DFT results

antifluorite Li2Te [Fm-3m, cubic] | SevenNet-0 (machine-learned potential) | V/N: 22.9 Å³ per atom [experimental value: volume 22.93 Å³/atom (diffraction)]
Nb2MoRu4Ir [P4/mmm] | HSE06 | V/N: 14.6 Å³ per atom
CaSnSi2O7 [C2, monoclinic] | rigid-ion Morse (force field) | V/N: 12.3 Å³ per atom
ordered In0.5Ga0.25Al0.25Sb [I-4, tetragonal] | MS-B86bl | V/N: 32.4 Å³ per atom
PdAg [Fd-3m, cubic] | r2SCAN | V/N: 15.9 Å³ per atom
RaMgPH [P3m1] | HSE06 | V/N: 22.6 Å³ per atom
Ti4TaRh3 [P4/mmm, tetragonal] | PBEsol | V/N: 15.0 Å³ per atom
Be2Zn2TeSe3 [Pm] | HSE06 | V/N: 21.3 Å³ per atom
CaNi2Si [P63/mmc, hexagonal] | AM05 | V/N: 16.4 Å³ per atom [experimental value: volume 17.16 Å³/atom (diffraction)]
PdNi8 [I4/mmm] | HSE06 (remark: doubtful: the cell isn't fully relaxed) | V/N: 11.9 Å³ per atom
Ti2MoGe2Si4 [C222, orthorhombic] | PBEsol | V/N: 14.1 Å³ per atom
CaAlLaAg [P4mm, tetragonal] | PET-OMat-S (machine-learned potential) | V/N: 26.7 Å³ per atom
Au3InSb [P-6m2, hexagonal] | PBEsol | V/N: 21.7 Å³ per atom
MgAgAl4 [C2/m, monoclinic] | mBEEF | V/N: 16.8 Å³ per atom
Ti6PdIn [Pm-3, cubic] | r2SCAN+SOC | V/N: 16.9 Å³ per atom
AgBiOSe [P4/nmm, tetragonal], -1.5% biaxial strain in the (110) plane | HSE06 | V/N: 18.6 Å³ per atom